Calculated properties

Crystal & Symmetry & Theory & Lattice constant a [angstrom] & Unit-cell edge length b [angstrom] & c-axis lattice parameter [angstrom] & observed \\
\hline
Sn$_3$CdCs$_2$Se$_8$ & P2$_1$2$_1$2$_1$, orthorhombic & optB88-vdW & 8.011 & 12.705 & 18.681 & a = 7.934, b = 12.734, c = 18.539 Å (293 K, diffraction, on the paper's own axes) \\